Simulation summary

- TiVO4 (I-4m2, No. 119), initial space group: Pmn21: DFT-LDA largest atomic spin magnetic moment 0.777 Bohr magnetons
- Ag2MnGeSe4 (I-42m, No. 121): GGA-PBEsol (remark: not the ground state) largest atomic spin magnetic moment 4.148 Bohr magnetons
- VCu6Sn6 (Cmmm, No. 65): GGA-PBE largest atomic spin magnetic moment 2.400 Bohr magnetons
- calcite-type MnCO3: r²SCAN largest atomic spin magnetic moment 4.551 Bohr magnetons; vs lab value: ordered moment = 5 μB (calcite, for Mn)
- La2FeAlO6 (R-3, No. 148), ε_biax = +1.5% in the (0001) plane: HSE (remark: not the ground state) largest atomic spin magnetic moment 4.065 Bohr magnetons
- VTaO4 (P-4m2, No. 115): GGA-PBEsol largest atomic spin magnetic moment 1.829 Bohr magnetons
- Rh4NiGa2Sb (Pbam, No. 55): GGA-PBE largest atomic spin magnetic moment 0.000 Bohr magnetons
- K2Ni5Sn3 (I4/mmm, No. 139): GGA-PBE largest atomic spin magnetic moment 0.000 Bohr magnetons
- HFeSe2 (Pnnm, No. 58), ε_biax = -1% in the (001) plane: GGA-PBE largest atomic spin magnetic moment 0.799 Bohr magnetons, total energy per atom referenced to zero strain 1.532 meV atom⁻¹, average in-plane stress (tensile positive) -1.993 GPa
- Ba3IrMn2O9 (R3m, No. 160), ε_biax = -4.5% in the (0001) plane: SCAN largest atomic spin magnetic moment 2.574 Bohr magnetons
- KCrSe2 (R-3m, No. 166), (0001) biaxial strain, ε∥ = +1.5%, ε⊥ = 0: GGA-PBE largest atomic spin magnetic moment 3.065 Bohr magnetons, total energy per atom referenced to zero strain 3.508 meV atom⁻¹, average in-plane stress (tensile positive) 1.595 GPa
- AgCrS2 (R3m, No. 160): PBE0 largest atomic spin magnetic moment 3.104 Bohr magnetons; vs lab value: ordered moment = 2.66 μB (for Cr, at 1.5 K, by neutron diffraction, on a powder)